Formula & Space group & System & lab value & Theory & Remark & Result \\
\hline
Fe-Pd-Al compound FePdAl2 & P4/mmm & (110) surface, 4.1 Å slab & - & r²SCAN & - & density of states within about 0.2 eV of the Fermi energy 0.438 states/eV per atom; spin polarization near the Fermi level 13.69 %; maximum local spin moment 2.559 μ_B \\
Mn-Pt compound MnPt3 & P63/mmc & (0001) surface, 11.2 Å slab & - & PBEsol & - & density of states within about 0.2 eV of the Fermi energy 0.996 states/eV per atom; maximum local spin moment 3.895 μ_B \\
lanthanum palladium gold germanide LaPdAuGe2 & P4/nmm & (100) surface, 8.8 Å slab & - & HSE06 & - & density of states within about 0.2 eV of the Fermi energy 0.528 states/eV per atom \\
ScNiGa2 & Cmcm & - & - & BEEF-vdW & - & density of states within about 0.2 eV of the Fermi energy 0.406 states/eV per atom \\
Ni2SeTe2 & P-1 & (001) surface, 14.9 Å film & - & r²SCAN & - & density of states within about 0.2 eV of the Fermi energy 0.657 states/eV per atom \\
Ag-In compound Ag2In3 & P4/mbm & (100) surface, 7.5 Å slab & - & r²SCAN & doubtful & density of states within about 0.2 eV of the Fermi energy 0.386 states/eV per atom \\
Ru-Ir compound Ru5Ir4 & I4/mmm & - & - & PBEsol & - & density of states within about 0.2 eV of the Fermi energy 0.896 states/eV per atom; Voigt–Reuss–Hill shear modulus 244.8 GPa; Hill-averaged Young's modulus 600.5 GPa; elastic stiffness c11 721.2 GPa; elastic stiffness c12 132.8 GPa; elastic stiffness c13 243.6 GPa \\
aluminum silicide Al4Si & I4/m & (101) surface, 13.5 Å slab & - & HSE06 & doubtful & density of states within about 0.2 eV of the Fermi energy 0.302 states/eV per atom \\
Hf2TiMoN2 & Amm2 & (010) surface, 7.5 Å film & - & r²SCAN & - & density of states within about 0.2 eV of the Fermi energy 0.641 states/eV per atom \\
Ni3AsS & - & (010)-cut slab, about 13 Å thick, orientation given in the ordered crystal's axes, with tellurium in place of the outermost sulfur & - & GAM & - & density of states within about 0.2 eV of the Fermi energy 0.687 states/eV per atom \\
Zr-Ti-In compound Zr4TiIn3 & I4/mmm & (100) surface, 8.7 Å slab & - & LDA & - & density of states within about 0.2 eV of the Fermi energy 1.147 states/eV per atom \\
barium platinum germanide BaPtGe3 & I4mm & (100) surface, 9.1 Å slab & - & r2SCAN+SOC & doubtful & density of states within about 0.2 eV of the Fermi energy 0.404 states/eV per atom \\
Rh3Ni4 & I4/mmm & - & - & r2SCAN+rVV10 & - & density of states within about 0.2 eV of the Fermi energy 1.008 states/eV per atom; spin polarization near the Fermi level -43.59 %; maximum local spin moment 0.940 μ_B \\
Tb-Co-Al compound Tb2Co2Al & Immm & - & ordered moment = 8.86 μB (polycrystal, for Tb, 2 K, neutron diffraction) & r²SCAN & doubtful & density of states within about 0.2 eV of the Fermi energy 1.301 states/eV per atom; spin polarization near the Fermi level -37.06 %; maximum local spin moment 6.041 μ_B \\
PtCu2Al & I-4m2 & (100) surface, 3.7 Å film & - & PBEsol & doubtful & density of states within about 0.2 eV of the Fermi energy 0.431 states/eV per atom \\
NbS2 (niobium disulphide) & R3m & 2D sheet, 2 layers thick & - & HISS & - & density of states within about 0.2 eV of the Fermi energy 0.496 states/eV per atom \\
In-Sn compound In5Sn & R32 & (10-10) surface, 6.6 Å slab & - & HSE06 & - & density of states within about 0.2 eV of the Fermi energy 0.412 states/eV per atom \\
palladium platinum nickel germanide PdPt2NiGe2 & P3m1 & - & - & BEEF-vdW & - & density of states within about 0.2 eV of the Fermi energy 0.374 states/eV per atom \\
In-Ga-Al compound InGa4Al & C2/m & (110) surface, 11.8 Å slab & - & HSE06 & doubtful & density of states within about 0.2 eV of the Fermi energy 0.311 states/eV per atom \\
LaNiCuSi2 & I-4m2 & (100) surface, 6.1 Å film & - & AM05 & - & density of states within about 0.2 eV of the Fermi energy 0.672 states/eV per atom \\
vanadium telluride VTe3 & P21/m & - & - & vdW-DF-C09 & - & density of states within about 0.2 eV of the Fermi energy 0.543 states/eV per atom; spin polarization near the Fermi level 31.04 %; maximum local spin moment 0.742 μ_B \\
Sc-Hf-Cu compound Sc3HfCu2 & P4/mmm & (110) surface, 9.0 Å slab & - & HSEsol+SOC & - & density of states within about 0.2 eV of the Fermi energy 0.702 states/eV per atom \\
nickel silicide Ni4Si & I4/m & (110) surface, 15.3 Å slab & - & WC & - & density of states within about 0.2 eV of the Fermi energy 1.223 states/eV per atom \\
Ta-Al compound Ta2Al & I41/amd & (001) surface, 19.4 Å slab & - & HSE06 & - & density of states within about 0.2 eV of the Fermi energy 0.407 states/eV per atom \\